Calculated properties

| formula | space group | system | method | remark | magnetic moment [μB per atom] | measured |
|---|---|---|---|---|---|---|
| Co3Cu4 | I4mm | (100) surface, 5.0 Å film | r2SCAN | - | 0.84 | - |
| LaCoNiAs2 | - | (100)-oriented film, ~8 Å thick | BLYP+U+SOC | - | 0.10 | - |
| orthorhombic Ta3MnIr4 | Cmmm, #65 | - | OFR2 | - | 0.20 | - |
| NbNi8 | I4/mmm | (100) surface, 7.5 Å film | HSE06 | - | 0.52 | - |
| orthorhombic IrNi6Cu | Fmmm, #69 | - | BEEF-vdW | - | 0.50 | - |
| hexagonal CuAuO2 | P6_3/mmc, #194 | - | PBEsol | - | 0.22 | - |
| WNi2 | - | (110)-oriented film, ~11 Å thick ({111} of the parent cubic lattice), outermost Ni replaced by Fe | r2SCAN | - | 0.55 | - |
| VMnFeAl | F-43m | (110) surface, 8.0 Å film | r2SCAN | doubtful | 0.91 | - |
| Sr2FeAuO6 | R-3 | (11-20) surface, 11.2 Å film | HSEsol | not the ground state | 0.40 | - |
| NbV2Ga2 | - | (001)-oriented film, approximately 10 Å in thickness, {110}-oriented with respect to the parent tetragonal axes | PBEsol | - | 0.23 | - |
| Na2Fe2OSe2 | I4/mmm | (100) surface, 8.0 Å film | r2SCAN | - | 1.14 | - |
| orthorhombic MgNi5 | Cmmm, #65 | - | HSE06 | - | 0.55 | - |
| monoclinic V2SnO6 | Cm, #8 | - | r2SCAN | - | 0.22 | - |
| rhombohedral Rh2Co4Pt (11-20) | R3m, #160 | 3.9 Å thin film | PBEsol | - | 1.27 | - |
| Fe3Ni2 | Pmna | - | LDA | - | 1.80 | Fe0.6Ni0.4 (alloy, Fm-3m): saturation moment per atom 1.673 μB (5 K, SQUID magnetometry) |
| rhombohedral La2ZnVO6 (11-20) | R-3, #148 | 5.6 Å thin film | PBEsol | - | 0.10 | - |
| monoclinic RbFeS2 (001) | C2/c, #15 | 4.8 Å thin film | LDA | - | 0.66 | - |
| U3O8 | P-31m | - | r2SCAN | - | 0.18 | - |
| tetragonal Co4Ni (110) | I4/m, #87 | 7.7 Å thin film | r2SCAN | - | 1.66 | - |
| Co4ZnGa3 | R-3m | (11-20) surface, 6.0 Å film | HISS | doubtful: the cells may be in different spin or electronic states, so their differences needn't come from the stated change | 0.85 | - |
| tetragonal CoNi2Cu (110) | P4/mmm, #123 | 7.0 Å thin film | PBEsol | - | 0.74 | - |
| tetragonal Co4PdAl5 (101) | P4/mmm, #123 | 11.0 Å thin film | PBEsol | - | 0.17 | - |
| MnO2 | - | (001) film, about 10 Å thick, with Se for the outermost O | PBEsol | - | 0.99 | - |
| tetragonal Fe9Se2S6 | I4/mmm, #139 | - | PBEsol | - | 0.49 | - |
| AgMnZrS4 | Imma | - | r2SCAN | not the ground state | 0.57 | - |
| monoclinic Tl2RuCl2Br4 (001) | C2/m, #12 | 5.8 Å thin film | r2SCAN | - | 0.22 | - |
| Fe5Si | P-3m1 | - | HSE12s | - | 2.35 | - |
| hexagonal MgFe2 (10-10) | P6_3/mmc, #194 | 8.3 Å thin film | r2SCAN | - | 1.74 | - |
| rhombohedral RhPt2Zn (11-20) | R-3m, #166 | 9.6 Å thin film | r2SCAN | - | 0.36 | - |
| BaCo2Si2 | - | (101)-oriented film, ~11 Å thick, indexed on the ordered crystal's axes, outermost Si replaced by Ge | PBEsol | - | 0.10 | - |
| trigonal MnFe2Ni (11-20) | P3m1, #156 | 6.1 Å thin film | HSE06 | - | 2.76 | - |
| tetragonal FeCoPt4Ni2 (100) | I4/mmm, #139 | 7.6 Å thin film | r2SCAN | - | 1.09 | - |